Simulation summary

Within r²SCAN, BiSrAsO₆ (P312, no. 149) (-2.4% biaxial strain parallel to (0001)) (remark: without LO-TO splitting) is found to have a highest optical phonon frequency at Γ of 679 cm^-1.
Ba2BiO6 (Fm-3m) was studied in GGA-PBEsol (remark: without LO-TO splitting), where its highest optical phonon frequency at Γ equals 526 cm^-1.
high-temperature hexagonal Al₂BaO₄ (+0.75% strain applied along the [1-100] axis) was studied in PET-MAD-S 1.6+D3(BJ) (machine-learned potential) (remark: without LO-TO splitting), where its highest optical phonon frequency at Γ equals 970 cm^-1.
Within r²SCAN, ZrHf₂CN₂ (P3m1, no. 156) (remark: without LO-TO splitting) is found to have a highest optical phonon frequency at Γ of 604 cm^-1.
Within HSE, Ta₂ZrHfGe₂ (I4mm, no. 107) (remark: without LO-TO splitting) is found to have a highest optical phonon frequency at Γ of 243 cm^-1.
MnAlH6 (R-3) was studied in HSE (remark: doubtful: it relaxed to a cell whose proportions differ from the given one's by over 8%; without LO-TO splitting), where its highest optical phonon frequency at Γ equals 1909 cm^-1.
Fe₂O₃ (R-3c, no. 167) was studied in PET-OMat-S (machine-learned potential) (remark: without LO-TO splitting), where its highest optical phonon frequency at Γ equals 634 cm^-1. As measured, it has a highest zone-centre phonon of 614 cm⁻¹ (corundum-type alpha, powder, Raman).
Within LDA, SnGeSi (P3m1, no. 156) (remark: without LO-TO splitting) is found to have a highest optical phonon frequency at Γ of 461 cm^-1.
Within HISS, B11 TiAg (P4/nmm) (remark: without LO-TO splitting) is found to have a highest optical phonon frequency at Γ of 328 cm^-1.
Within GGA-PBEsol, Cs2Mn4Se3S (Amm2) (remark: not the ground state; without LO-TO splitting) is found to have a highest optical phonon frequency at Γ of 378 cm^-1.
Mg2AsP7 (P1) (-1% biaxial strain in the (001) plane) was studied in PET-MAD-S 1.6 (machine-learned potential) (remark: without LO-TO splitting), where its highest optical phonon frequency at Γ equals 459 cm^-1.
LaRu2Zn3 (P6/mmm) was studied in GGA-PBEsol (remark: without LO-TO splitting), where its highest optical phonon frequency at Γ equals 261 cm^-1.
Within HSE, ZnAgNiSr (R3m, no. 160) (remark: without LO-TO splitting) is found to have a highest optical phonon frequency at Γ of 194 cm^-1.
AlIn₃P₃Sb (Pmm2, no. 25) (+3% biaxial strain parallel to (100)) was studied in optB88-vdW (remark: without LO-TO splitting), where its highest optical phonon frequency at Γ equals 342 cm^-1.
W₂CSi (Pmn2₁, no. 31) was studied in GGA-PBEsol (remark: without LO-TO splitting), where its highest optical phonon frequency at Γ equals 745 cm^-1.
ZnHg₂CdTeS₃ (Amm2, no. 38) (shear strain of +6.75% between the [010] and [001] directions) was studied in PET-MAD-S 1.6 (machine-learned potential) (remark: without LO-TO splitting), where its highest optical phonon frequency at Γ equals 287 cm^-1.
AgTi₃ (Pm-3n, no. 223) (-3% biaxial strain in (001), no Poisson relaxation) was studied in GGA-PBEsol (remark: without LO-TO splitting), where its highest optical phonon frequency at Γ equals 318 cm^-1.
ordered Hf₀.₅Zr₀.₅V₅ (C2/m, no. 12) (+1.6% biaxial strain in (001), no Poisson relaxation) was studied in MACE-MPA-0 (machine-learned potential) (remark: without LO-TO splitting), where its highest optical phonon frequency at Γ equals 248 cm^-1.
Within HSE06+D3(BJ), Sr₂AsPS₆ (R3, no. 146) (remark: without LO-TO splitting) is found to have a highest optical phonon frequency at Γ of 610 cm^-1.
Within GGA-PBEsol, monoclinic WO3 (P21/c) (-3% uniaxial strain along [100], other dimensions held) (remark: without LO-TO splitting) is found to have a highest optical phonon frequency at Γ of 1061 cm^-1.
Within LDA, Bi₂SSeTe (P2₁/m, no. 11) (remark: without LO-TO splitting) is found to have a highest optical phonon frequency at Γ of 229 cm^-1.
Within GGA-PBEsol, Ti₂HfScP₂ (I4mm, no. 107) (remark: without LO-TO splitting) is found to have a highest optical phonon frequency at Γ of 369 cm^-1.
TiWS₃Te (P3m1, no. 156) was studied in HSE06+D3(BJ) (remark: without LO-TO splitting), where its highest optical phonon frequency at Γ equals 437 cm^-1.
Within r²SCAN, ordered Ga₀.₄Al₀.₆P (C2, no. 5) (remark: without LO-TO splitting) is found to have a highest optical phonon frequency at Γ of 446 cm^-1.
Ga₂InBN₄ (Pm, no. 6) was studied in MACE-MPA-0 (machine-learned potential) (remark: without LO-TO splitting), where its highest optical phonon frequency at Γ equals 871 cm^-1.
Pd₅Ru (P-62m, no. 189) (-1.5% strain applied along the [11-20] axis) was studied in GGA-PBEsol (remark: without LO-TO splitting), where its highest optical phonon frequency at Γ equals 230 cm^-1.
Within LDA, PdRb₂H₂ (I4/mmm, no. 139) (remark: without LO-TO splitting) is found to have a highest optical phonon frequency at Γ of 1745 cm^-1.
Mn3ZnC (Pm-3m) was studied in HSE (remark: without LO-TO splitting), where its highest optical phonon frequency at Γ equals 626 cm^-1.
Within PET-OMAD-S (machine-learned potential), half-Heusler SnPtZr (remark: without LO-TO splitting) is found to have a highest optical phonon frequency at Γ of 187 cm^-1.
Al₂AuNb (P4/mmm, no. 123) (+2% biaxial strain in (100), no Poisson relaxation) was studied in r²SCAN (remark: without LO-TO splitting), where its highest optical phonon frequency at Γ equals 310 cm^-1.
Within r²SCAN, Ga4PAs2Sb (R3m) (remark: without LO-TO splitting) is found to have a highest optical phonon frequency at Γ of 360 cm^-1.
Within GGA-PBEsol, ordered Sc₀.₆Al₀.₄N (Immm, no. 71) (remark: without LO-TO splitting) is found to have a highest optical phonon frequency at Γ of 705 cm^-1.